Calculated properties

Q: What does optB88-vdW give for Bi3 In3 Se8 in No. 166?
A: The density of states within about 0.4 eV of the Fermi energy is 0.250 states/eV per atom.

Task: estimate the DFT-r2SCAN result for a Mg-for-Ta substitution (MgTa) in beta-TaNO (1 out of 8).
Answer: a-axis lattice constant 5.049 Å, b-axis length 4.940 Å, c 5.323 Å, mean dopant–neighbour distance over the 7 closest atoms 2.118 Å and relative change in volume per atom 2.028 %

Task: estimate the PET-OMat-S (machine-learned potential) result for a Sb-for-As substitution (SbAs) (site 5 of 6) in As6 B1 Ga5 in No. 1 (1 out of 24).
Answer: substitution energy -0.01 eV

Q: What does r²SCAN+rVV10 give for the (110) surface of Ni3 Ta2 in No. 129 (thickness t = 8.9 Å)?
A: The work function is 4.84 eV.

Task: estimate the DFT-HSE06 result for a neutral Pt-on-Ir antisite in BaPtIrGe2 in I-4m2 (25-atom cell, from the pure elements) (remark: doubtful: it includes the strain energy of another functional's geometry).
Answer: E_form 0.01 eV

Q: What does N12 give for Ga2 In3 N8 Sc3 in No. 10?
A: The calculated largest Eg near the Fermi energy is 1.377 eV and the calculated energy separation between the highest filled and lowest empty states is 1.377 eV.

Task: estimate the DFT-r2SCAN result for Cu2 Ga1 In1 in No. 123 (remark: doubtful: the cell and its end members may not have kept one structure).
Answer: mixing enthalpy with respect to Pm3̄m In₃Ga and Pm3̄m Cu₃Ga 143.1 meV atom⁻¹

Task: estimate the DD-r²SCANH result for a Cl-for-O substitution (ClO) (2-fold site) in Ba3 Ca1 Ge2 O8 in No. 164 (1 out of 16).
Answer: calculated energy separation between the highest filled and lowest empty states 3.110 eV, net spin magnetisation per cell 1 μ_B and largest local spin magnetic moment μ_spin 0.313 μ_B

Task: estimate the BEEF-vdW result for a neutral N vacancy (next to 2 Hf, 1 Ti and 3 Zr) in HfZr2TiN4 in I-4m2 (32-atom cell).
Answer: density of states within about 0.4 eV of the Fermi energy 0.409 states/eV per atom

Task: estimate the Hartree-Fock result for germanium-III.
Answer: calculated largest Eg near the Fermi energy 5.707 eV and calculated energy separation between the highest filled and lowest empty states 5.707 eV

Q: What does DFT-r2SCAN give for a film with its surfaces parallel to the (110) planes of Ca1 Ir1 Y1 (t ≈ 7 Å, outermost Ca atoms replaced with La)?
A: The work function is 3.17 eV.

Q: What does CAM-B3LYP give for Pd substituting for Ta in Ta2O5 in Cmmm (1 in 8)?
A: The calculated energy separation between the highest filled and lowest empty states is 3.012 eV, the net spin magnetisation per cell is 1 μ_B and the largest local spin magnetic moment μ_spin is 0.357 μ_B.

Task: estimate the PBEsol+DMFT result for lead cobalt tungstate in No. 12 (remark: not the ground state).
Answer: maximum PM-phase persistent d-shell moment 2.850 μ_B and largest equal-time local magnetic moment of any d shell 2.883 μ_B

Q: What does DFT-r2SCAN give for Cu2CdSnSe4 in Fmm2?
A: The calculated band gap is 0.00 eV.
Experimentally, Cu2CdSnSe4 (I-42m) has a band gap of 0.89 eV.

Task: estimate the r²SCAN+SOC result for La substituting for Sr (12-fold site) in Sr3Pt4Ge2 in C2/m (1 in 9) (remark: doubtful: it includes the strain energy of another functional's geometry).
Answer: substitution energy -0.77 eV

Task: estimate the DFT (LDA) result for the (100) surface of Ir2 Nb1 Sb2 Y1 in No. 31 (thickness t = 8.9 Å) (remark: doubtful: it includes the strain energy of another functional's geometry).
Answer: E_surf 1.77 J m-2

Task: estimate the r²SCAN-L result for P substituting for Te (site 2 of 3) in a sheet of Hf2TaS3Te3 (1 in 9).
Answer: density of states within about 0.4 eV of the Fermi energy 0.342 states/eV per atom

Q: What does DFT-PBEsol give for a Ge-for-As substitution (GeAs) (site 3 of 4) in Al4 As4 In1 P1 in No. 160 (1 out of 16) (remark: doubtful: the moment doesn't fit the electron count, so bands are partly filled on this k-mesh)?
A: The net spin magnetisation per cell is 0.555 μ_B and the largest local spin magnetic moment μ_spin is 0.073 μ_B.

Task: estimate the DFT-r2SCAN result for neutral Se on the Mo site (SeMo) (site 1 of 3) in Mo3 S4 Se4 W1 in No. 25 (24-atom host supercell, chemical potentials taken from the elemental phases) (remark: doubtful: it includes the strain energy of another functional's geometry).
Answer: E_form 6.29 eV

Task: estimate the DD-RSH-CAM result for Se substituting for Br in RbZn2BO3Br2 in R32 (1 in 8).
Answer: net spin magnetisation per cell 1 μ_B and largest local spin magnetic moment μ_spin 0.579 μ_B

Q: What does MACE-MPA-0+D3(BJ) (machine-learned potential) give for neutral Hg on the Cd site (HgCd) (site 2 of 5) in Cd5 Hg1 S3 Se3 in No. 8 (36-atom host supercell, chemical potentials taken from the elemental phases)?
A: The E_form is 0.92 eV.

Task: estimate the MACE-MPA-0 (machine-learned potential) result for the (110) surface of Ca2 Hf3 O8 in No. 12 (thickness t = 10.9 Å).
Answer: E_surf 1.03 J m-2

Q: What does DFT-HSE06 give for the (110) surface of Ag1 Sr2 Zn1 in No. 123 (thickness t = 10.9 Å) (remark: doubtful: it includes the strain energy of another functional's geometry)?
A: The E_surf is 0.51 J m-2.

Q: What does DFT (LDA) give for the (010) surface of Au5 Ta1 in No. 38 (thickness t = 8.4 Å) (remark: doubtful: the cells may differ in a second way, such as a distortion that only some of them made, so their differences needn't come from the stated change)?
A: The work function is 5.05 eV.

Q: What does DFT-HSE06 give for a neutral native Ga interstitial (Gaᵢ) in Ga1 In6 N7 in No. 44 (28-atom host supercell, chemical potentials taken from the elemental phases) (remark: doubtful: it includes the strain energy of another functional's geometry)?
A: The E_form is 4.53 eV.

Q: What does DFT-r2SCAN give for neutral Li at an interstitial site (Liᵢ) in Bi1 Cr1 F6 in No. 148 (supercell size: 32 atoms)?
A: The net spin magnetisation per cell is 13 μ_B and the largest local spin magnetic moment μ_spin is 2.731 μ_B.

Task: estimate the HISS result for a film with its surfaces parallel to the (110) planes of Mn3 Mo1 Ti2 (t ≈ 8 Å, outermost Mn atoms replaced with Co).
Answer: calculated band gap 0.00 eV

Q: What does PET-OMat-S+D3(BJ) (machine-learned potential) give for a sheet of SrCdAsI in R-3m (1 layer)?
A: The enthalpy of formation is -1.10 eV/atom.

Task: estimate the DFT-HSE06 result for a neutral Pd monovacancy (VPd) (14-fold site) in Al1 Ca1 Ga2 Pd4 in No. 166 (32-atom host supercell, chemical potentials taken from the elemental phases) (remark: doubtful: it includes the strain energy of another functional's geometry).
Answer: E_form 1.99 eV

Task: estimate the DFT-PBEsol result for F6 Sr1 V1 Zn1 in No. 149.
Answer: enthalpy of formation -2.86 eV/atom

Task: estimate the DFT-HSE06 result for the (110) surface of Fr2 Te3 in No. 36 (thickness t = 6.9 Å).
Answer: E_surf 0.10 J m-2

Task: estimate the HISS result for CsCl-type RhIn.
Answer: calculated band gap 0.00 eV